Computed values

According to r²SCAN, Na₃AgMo₂O₈ (space group R-3m, No. 166) has a density of 4.33 g/cm³, an energy above competing phases of 2 meV/atom and a cohesive energy of 4.87 eV/atom.
At the r²SCAN level, the (10-14) surface of TbTaC2 (space group R-3m) shows an adsorption energy of H by r2SCAN of -0.93 eV, an adsorption energy of Cl by r2SCAN of -1.72 eV and an adsorption energy of H less that of Cl by r2SCAN of 0.79 eV.
According to r²SCAN+rVV10, GaPHF (space group P-3m1, No. 164) has a density of 2.91 g/cm³, an energy above competing phases of 211 meV/atom and a cohesive energy of 3.40 eV/atom.
According to r²SCAN+rVV10, cubic pyrochlore Pb₂Ta₂O₇ has a shear modulus of 93 GPa and a Young's modulus of 236 GPa.
According to r²SCAN, BeGeSi₂As₂ (space group Cmc2₁, No. 36) has a density of 4.03 g/cm³, an energy above competing phases of 30 meV/atom and a cohesive energy of 3.95 eV/atom.
At the r²SCAN+rVV10 level, AlGeAsO₆ (space group P4₂nm, No. 102) shows a volume of 9 Å³/atom.
According to HSE06, Bi₂ZnSnO₈ (space group C2/c, No. 15) has a calculated band gap of 1.1 eV.
At the r²SCAN level, CsZr10O4N8 (space group P21/m) shows a volume of 14 Å³/atom.
At the r²SCAN+U+rVV10 level, CuP2O6 (space group C2/c) shows a largest atomic moment of 0.79 μB, a magnetisation of 0.00 T and a lead of parallel spins over the best other order of -7 meV per magnetic atom.
At the r²SCAN level, MnFe₄Al (space group Pmma, No. 51) shows an energy of formation of -0.1 eV/atom.
At the r²SCAN+rVV10 level, Rb2LiVSe4 (space group Fddd) shows an energy of formation of -1.2 eV/atom.
According to r²SCAN+rVV10, BaSr7In4O12Cl4 (space group Cm) has a net moment of 0.0 μB/atom.
According to a search for surface states (r²SCAN), antifluorite Be₂C has a calculated reach of empty surface states into the gap of 0.00 eV, a calculated reach of filled surface states into the gap of 0.00 eV and a calculated part of the gap that surface states fill of 0.00 eV.
According to r²SCAN, NbSbO4 (space group Pnna) has a net moment of 0.0 μB/atom.
At the r²SCAN level, PtAlSi (space group Cmce, No. 64) shows a shear modulus of 77 GPa and a Young's modulus of 200 GPa.
At the r²SCAN+rVV10 level, HgZn₁₁Ga₂Al₂S₁₆Cl₄ (space group P-4, No. 81) shows a net moment of 0.0 μB/atom.
According to r²SCAN, LiBaBeO(BO3) (space group P31c) has a density of 4.11 g/cm³ and a cohesive energy of 5.92 eV/atom.
According to r²SCAN, KVO₂(OH)₂ (space group P2₁2₁2₁, No. 19) has a bulk modulus of 26 GPa.
According to r²SCAN, Lu₃SnNb₃WO₁₆ (space group P2, No. 3) has an energy of formation of -3.0 eV/atom.
At the HSE06 level, chalcopyrite LiInTe₂ shows a calculated band gap of 2.3 eV. Experimentally, it has a band gap of 1.5 eV (tetragonal, direct).
According to r²SCAN, Hf₄Ti₂TlPbB₁₀ (space group P3m1, No. 156) has a density of 10.33 g/cm³, an energy above competing phases of 62 meV/atom, a cohesive energy of 6.52 eV/atom and a states at Fermi level of 0.17 per eV per atom.
At the r²SCAN level, TiCu5In2 (space group P4/mmm) shows an energy of formation of 0.0 eV/atom.
At the r²SCAN level, AgCr₂As₂S₄ (space group R-3m, No. 166) (remark: the magnetic order is undecided) shows a largest atomic moment of 2.71 μB, a magnetisation of 0.36 T, a size of the spin polarisation at Fermi level of 74 % and a lead of parallel spins over the best other order of 0.0 meV per magnetic atom.
At the r²SCAN+rVV10 level, Sr₈SiBi₂Te₃ (space group C2, No. 5) shows a volume of 35 Å³/atom.
At the r²SCAN level, the (110) surface of PbSi₉O₂₀ (space group I-4, No. 82) shows a surface energy of 1.3 J/m2.
At the r²SCAN level, MnTi₂N₃ (space group P-3m1, No. 164) shows a share of the positive part of the expansion at 300 K that modes with a negative Grüneisen parameter cancel, by r2SCAN of 0.00 %.
At the r²SCAN+rVV10 level, NbCl₄ (space group I4/mmm, No. 139) shows a volume of 27 Å³/atom. Measurements on NbCl4 (C2/m) find a volume of 24.57 Å³/atom (diffraction).
At the r²SCAN+rVV10 level, the (01-15) surface of BaB2O4 (space group R-3) shows an ionization energy of 5.6 eV.
At the r²SCAN level, Ca₃YbS₄ (space group Pmmm, No. 47) shows a density of 3.86 g/cm³, an energy above competing phases of 8 meV/atom and a cohesive energy of 4.96 eV/atom.
According to r²SCAN+rVV10, Ba₂SrBeO₄ (space group P-3c1, No. 165) has a density of 5.53 g/cm³, an energy above competing phases of 22 meV/atom and a cohesive energy of 5.66 eV/atom.
At the r²SCAN+rVV10 level, TeO₂ (space group P2₁/c, No. 14) shows a mean surface energy of the equilibrium shape of 0.43 J/m², a share of the equilibrium shape on its main form of face of 36 %, a flatness of the equilibrium shape of 1.06, an elongation of the equilibrium shape of 1.25, a sphericity of the equilibrium shape of 0.90 and a formation energy of a 5 nm particle of -1.039 eV per atom.
According to r²SCAN+rVV10, MgRe₂N₄ (space group Pnnm, No. 58) (elements: metals) has an energy of the cheapest swap of two unlike atoms of 7.46 eV.